DFT results

crystal	symmetry	theory	remark	result	experimental value
Ti3AlO6 (titanium aluminum oxide)	R3	MACE-MPA-0 (machine-learned potential)	-	shear modulus (Hill average) 58.82 GPa; Young's modulus (Hill average) 161.2 GPa; highest zone-centre vibration of the computed cell 612.9 cm⁻¹; energy of mixing from Al2O3 and Ti2O3 in the R-3c structure 58.85 meV/atom; Poisson's ratio (Hill average) 0.370; longitudinal speed of sound in a polycrystal 8.098 km/s	-
RhCu intermetallic	P-6m2	SevenNet-0 (machine-learned potential)	-	shear modulus (Hill average) 56.02 GPa; Young's modulus (Hill average) 153.5 GPa; elastic constant C11 285.7 GPa; elastic constant C12 194.8 GPa; elastic constant C13 128.2 GPa; elastic constant C33 297.5 GPa	-
Al2Cl5F	I4/mmm	SevenNet-l3i5 (machine-learned potential)	-	shear modulus (Hill average) 32.97 GPa; Young's modulus (Hill average) 82.78 GPa; highest zone-centre vibration of the computed cell 460.3 cm⁻¹; Poisson's ratio (Hill average) 0.256; longitudinal speed of sound in a polycrystal 6.699 km/s; transverse speed of sound in a polycrystal 3.839 km/s	-
MoSi4C5	R3m	PET-MAD-S 1.6 (machine-learned potential)	-	shear modulus (Hill average) 133.6 GPa; Young's modulus (Hill average) 329.8 GPa; elastic constant C11 413.1 GPa; elastic constant C12 116.1 GPa; elastic constant C13 85.09 GPa; elastic constant C33 465.1 GPa	-
InGaSe2 (indium gallium selenide)	R3m	PET-MAD-S 1.6+D3(BJ) (machine-learned potential)	-	shear modulus (Hill average) 17.78 GPa; Young's modulus (Hill average) 44.69 GPa; elastic constant C11 80.92 GPa; elastic constant C12 23.51 GPa; elastic constant C13 12.41 GPa; elastic constant C33 38.64 GPa	-
In2SiGeO7	Cm	MACE-MPA-0 (machine-learned potential)	-	shear modulus (Hill average) 51.86 GPa; Young's modulus (Hill average) 137.2 GPa; highest zone-centre vibration of the computed cell 1009 cm⁻¹; energy of mixing from In2Ge2O7 and In2Si2O7 in the C2/m structure 4.514 meV/atom; Poisson's ratio (Hill average) 0.323; longitudinal speed of sound in a polycrystal 6.201 km/s	-
In3Ga2PAs4	R3m	DFT-PBE	doubtful	shear modulus (Hill average) 29.02 GPa; Young's modulus (Hill average) 73.87 GPa; elastic constant C11 95.38 GPa; elastic constant C12 36.85 GPa; elastic constant C13 28.05 GPa; elastic constant C33 111.1 GPa	-
Hf2ZrTi3C2N4	Amm2	PET-OMat-S (machine-learned potential)	-	shear modulus (Hill average) 160.6 GPa; Young's modulus (Hill average) 395.5 GPa; highest zone-centre vibration of the computed cell 677.7 cm⁻¹; energy of mixing from HfZr2CN2 and HfTi2CN2 in the I4mm structure 34.87 meV/atom	-
Ca4CTeI2	C2/m	SevenNet-l3i5 (machine-learned potential)	-	shear modulus (Hill average) 13.27 GPa; Young's modulus (Hill average) 33.02 GPa; Poisson's ratio (Hill average) 0.244; longitudinal speed of sound in a polycrystal 3.221 km/s; transverse speed of sound in a polycrystal 1.874 km/s; elastic Debye temperature 198.3 K	-
BaSrHf2O6	Amm2	r2SCAN+D3(BJ)	doubtful	shear modulus (Hill average) 105.5 GPa; Young's modulus (Hill average) 261.7 GPa; highest zone-centre vibration of the computed cell 809.3 cm⁻¹; Poisson's ratio (Hill average) 0.240; longitudinal speed of sound in a polycrystal 6.218 km/s; transverse speed of sound in a polycrystal 3.636 km/s	-
AuFeSe2	R3m	SevenNet-0 (machine-learned potential)	-	shear modulus (Hill average) 10.33 GPa; Young's modulus (Hill average) 28.30 GPa; elastic constant C11 48.78 GPa; elastic constant C12 25.42 GPa; elastic constant C13 28.43 GPa; elastic constant C33 67.06 GPa	-
MgCd2ZnTe3S	P1	PET-OMat-S (machine-learned potential)	-	shear modulus (Hill average) 16.15 GPa; Young's modulus (Hill average) 42.73 GPa; highest zone-centre vibration of the computed cell 309.6 cm⁻¹; energy of mixing from MgCd2ZnTe4 and MgCd2ZnS4 in the I-4 structure 18.86 meV/atom; Poisson's ratio (Hill average) 0.323; longitudinal speed of sound in a polycrystal 3.564 km/s	-
CdMgAl3GaO8	R3m	SevenNet-0 (machine-learned potential)	-	shear modulus (Hill average) 64.04 GPa; Young's modulus (Hill average) 170.8 GPa; highest zone-centre vibration of the computed cell 787.8 cm⁻¹; energy of mixing from CdMgGa4O8 and CdMgAl4O8 in the F-43m structure 0.897 meV/atom; Poisson's ratio (Hill average) 0.333; longitudinal speed of sound in a polycrystal 7.410 km/s	-
Al5InGa2N6As2	Imm2	PET-OMat-S (machine-learned potential)	-	shear modulus (Hill average) 59.61 GPa; Young's modulus (Hill average) 153.1 GPa; highest zone-centre vibration of the computed cell 622.1 cm⁻¹; energy of mixing from In3GaN3As and Al3GaN3As in the Amm2 structure -27.70 meV/atom; Poisson's ratio (Hill average) 0.284; Vickers hardness (empirical estimate) 9.001 GPa	-
rock-salt calcium monotelluride	-	PET-MAD-S 1.6 (machine-learned potential)	-	shear modulus (Hill average) 26.51 GPa; Young's modulus (Hill average) 65.25 GPa; elastic constant C11 89.06 GPa; elastic constant C12 16.06 GPa; elastic constant C44 21.35 GPa; Poisson's ratio (Hill average) 0.231	-
cuprite red copper oxide	-	DFT-PBE	-	shear modulus (Hill average) 8.08 GPa; Young's modulus (Hill average) 23.65 GPa; elastic constant C11 122.5 GPa; elastic constant C12 104.4 GPa; elastic constant C44 7.49 GPa; Poisson's ratio (Hill average) 0.464	shear modulus = 10.3 GPa (single crystal, ultrasonic), Young's modulus = 30.1 GPa, C11 = 121 GPa (cuprite, simple cubic, quoted earlier experiment), C12 = 105 GPa (cuprite, simple cubic, quoted earlier experiment), C44 = 12.1 GPa (pulse-echo), Poisson's ratio = 0.455 (Cu2O type, Hill average from single-crystal elastic constants, ultrasonic pulse)
Al2AsSb	Cm	PBE+D4	-	shear modulus (Hill average) 34.87 GPa; Young's modulus (Hill average) 88.00 GPa	-
Zn2SeTe	P-4m2	Stillinger-Weber (force field)	-	shear modulus (Hill average) 31.72 GPa; Young's modulus (Hill average) 83.41 GPa; elastic constant C11 126.3 GPa; elastic constant C12 46.76 GPa; elastic constant C13 57.44 GPa; elastic constant C33 101.6 GPa	-
trisodium phosphide	Immm	revPBE+D3	-	shear modulus (Hill average) 12.02 GPa; Young's modulus (Hill average) 30.26 GPa; Poisson's ratio (Hill average) 0.259; longitudinal speed of sound in a polycrystal 4.314 km/s; transverse speed of sound in a polycrystal 2.461 km/s; elastic Debye temperature 295.6 K	-
Nb2VC3 (niobium vanadium carbide)	Immm	PET-MAD-S 1.6 (machine-learned potential)	-	shear modulus (Hill average) 158.1 GPa; Young's modulus (Hill average) 392.5 GPa; highest zone-centre vibration of the computed cell 630.5 cm⁻¹; energy of mixing from NbC and VC in the Fm-3m structure 25.16 meV/atom; Poisson's ratio (Hill average) 0.241; longitudinal speed of sound in a polycrystal 8.062 km/s	-
In3Se2S	Cm	PET-MAD-S 1.6+D3(BJ) (machine-learned potential)	-	shear modulus (Hill average) 16.14 GPa; Young's modulus (Hill average) 41.22 GPa; Poisson's ratio (Hill average) 0.277	-
KNa2AuO (potassium sodium gold oxide)	P4/mmm	DFT-PBE	-	shear modulus (Hill average) 18.65 GPa; Young's modulus (Hill average) 46.17 GPa; highest zone-centre vibration of the computed cell 332.8 cm⁻¹	-
ScGaAlInO6	R3	MACE-MPA-0 (machine-learned potential)	-	shear modulus (Hill average) 84.12 GPa; Young's modulus (Hill average) 219.1 GPa; elastic constant C11 322.9 GPa; elastic constant C12 150.2 GPa; elastic constant C13 114.9 GPa; elastic constant C33 272.4 GPa	-
Ag2Cu2Al	R3m	PET-MAD-S 1.6 (machine-learned potential)	-	shear modulus (Hill average) 36.45 GPa; Young's modulus (Hill average) 98.12 GPa; elastic constant C11 167.6 GPa; elastic constant C12 82.88 GPa; elastic constant C13 68.20 GPa; elastic constant C33 182.4 GPa	-